First-principles data

Crystal  Space group  System  Method  Remark  Result  observed
ordered CdS0.2Te0.8  I-4  under +1.12% shear between [001] and [110]  PBEsol+D3(BJ)  -  computed minimum direct band gap 0.544 eV  -
MgPb3SnTe5  R3m  -  r²SCAN  -  E_f -0.54 eV/atom  -
CoNi4Pd  Cmmm  +2.25% isotropic strain within the (001) plane  BLYP  -  computed band gap 0.00 eV  -
rock-salt InAs  Fm-3m  -  r²SCAN  without LO-TO splitting  maximum zone-center phonon frequency (no LO-TO splitting) 115 cm⁻¹  InAs (zincblende, F-43m): highest zone-centre phonon = 217.4 cm⁻¹ (300 K, polarized micro-Raman)
NaLiCdSiS2Se2  P1  -  r²SCAN  -  lowest optical phonon frequency at Γ (imaginary shown as negative) 57.54 cm⁻¹; direction-averaged optical dielectric constant 4.572; long-wavelength index of refraction (isotropic average) 2.138  -
GaTi2Zn  I4/mmm  -  HSE06  without LO-TO splitting  maximum zone-center phonon frequency (no LO-TO splitting) 273 cm⁻¹  -
ordered Al0.25Ga0.75N  P-43m  -  r²SCAN  -  D_calc 5.427 g/cc; nearest-neighbor distance averaged over all atoms 1.914 Å; unit cell dimension a 4.472 Å; mean separation ⟨d⟩ between gallium and its 4 closest neighbors 1.951 Å; mean separation ⟨d⟩ between aluminum and its 4 closest neighbors 1.892 Å  -
alpha-hafnium  -  +1% isotropic strain within the (10-10) plane  HSEsol  -  computed band gap 0.00 eV  unstrained Hf (hcp, P63/mmc): band gap = 0 eV (a metal, no gap)
CdCu2SeSiTe3  Cm  uniaxial strain ε = -1% along [100]  PET-MAD-S 1.6 (machine-learned potential)  -  volume 26.5 A^3/atom  -
AsGeTa  P3_212  -  GGA-PBEsol  -  volume 16.1 A^3/atom  -
SnPtS2TeSe  C2/m  -1.2% uniaxial strain along [010]  rVV10  -  E_strain 0.873 meV per atom; σ_uniaxial (tensile > 0) -1.007 GPa  -
orthorhombic SiS2  Ibam  +3% uniaxial strain along [100]  PET-MAD-S 1.6+D3(BJ) (machine-learned potential)  without LO-TO splitting  maximum zone-center phonon frequency (no LO-TO splitting) 627 cm⁻¹  unstrained SiS2 (bulk chain structure of edge-sharing tetrahedra, Ibam): highest zone-centre phonon = 630 cm⁻¹ (Raman)
CrNbO6Sr2  C2/m  uniaxial strain ε = +3% along [010]  GGA-PBEsol  not the ground state  largest on-site spin moment 2.343 Bohr magnetons; E_strain 8.128 meV per atom; σ_uniaxial (tensile > 0) 7.212 GPa  -
BeCdSe2  Cm  -2.25% biaxial strain in the (010) plane  GGA-PBEsol  -  E_strain 8.530 meV per atom; average in-plane normal stress (+ tensile, − compressive) -2.792 GPa  -
AuPd2Pt  P4/mmm  -  PET-MAD-S 1.6 (machine-learned potential)  -  volume 15.7 A^3/atom  -
ScRuRhGa  F-43m  -  RPA@r2SCAN  -  E_f -0.74 eV/atom  -
NbZr4Zn3  P4/mmm  -  r²SCAN  -  E_f -0.22 eV/atom  -
Al4Sb3P  P-43m  -  r2SCAN+rVV10  -  E_f -0.30 eV/atom  -
Al7N3Sb4  R3  lattice parameters set to Ga7N3Sb4 values  evGW0@r2SCAN  -  computed minimum direct band gap 1.551 eV  -
hexagonal close-packed titanium  -  +1.2% isotropic strain within the (10-10) plane  GFN1-xTB (tight binding)  -  E_strain 4.563 meV per atom; average in-plane normal stress (+ tensile, − compressive) 2.765 GPa  -
Al3CoIr2Ti3  P-62m  -  GGA-PBEsol  -  lowest optical phonon frequency at Γ (imaginary shown as negative) 93.27 cm⁻¹  -
hafnon (hafnium silicate)  -  -  r²SCAN  -  computed band gap 6.02 eV  HfSiO4 (amorphous): band gap = 6.0 eV
SiH  R-3m  -  PBEsol on HSE06 bands+SOC  -  isotropically averaged electron mobility μe at 300 K 138.9 cm² V⁻¹ s⁻¹; ab-plane electron mobility μe at T = 300 K 194.2 cm² V⁻¹ s⁻¹; electron mobility along the c axis at 300 K 28.34 cm² V⁻¹ s⁻¹; directionally averaged hole mobility at 300 K 128.6 cm² V⁻¹ s⁻¹; hole mobility perpendicular to the c axis at 300 K 192.7 cm² V⁻¹ s⁻¹; hole mobility μh along [001] at 300 K 0.252 cm² V⁻¹ s⁻¹  -
AsGa4N3  Pmm2  -  HSE06  -  E_f -0.28 eV/atom  -